Mg1 O4 Se1 in #63 ((001) in-plane biaxial strain of +3%, no out-of-plane cell relaxation) was studied in PBEsol+D3(BJ), where its calculated smallest direct gap equals 2.337 eV.
In2S3 in R-3c (+1% biaxial strain in the (10-10) plane) was studied in PBE (remark: doubtful: the gap is so narrow that the bands may be crossed or inverted), where its calculated smallest direct gap equals 0.311 eV. In the lab, unstrained In2S3 (β, I41/amd) shows a smallest direct gap of 2.03 eV (300 K, optical).
Within revPBE, 2H-WSe2 ((0001)-plane biaxial strain: +3%) is found to have a calculated smallest direct gap of 1.257 eV. When unstrained WSe2 (P63/mmc) is measured, the smallest direct gap is 1.69 eV (0 K, reflectance of the A exciton).
Within GLLB-SC, Cd1 Mg1 S2 in #160 is found to have a calculated smallest direct gap of 3.633 eV.
Within PBE, ZrSiC2 in P63mc is found to have a calculated smallest direct gap of 0.915 eV.
Bi2 Ge1 Sb2 Te7 in #156 was studied in PBEsol, where its calculated smallest direct gap equals 0.270 eV.
A nanosheet of As4 Bi2 Se6 Te3 was studied in PBE0@PBE, where its calculated smallest direct gap equals 1.737 eV.
Within r2SCAN+rVV10, Sb2STe2 in R3m (+0.5% biaxial strain in the (0001) plane) is found to have a calculated smallest direct gap of 0.505 eV.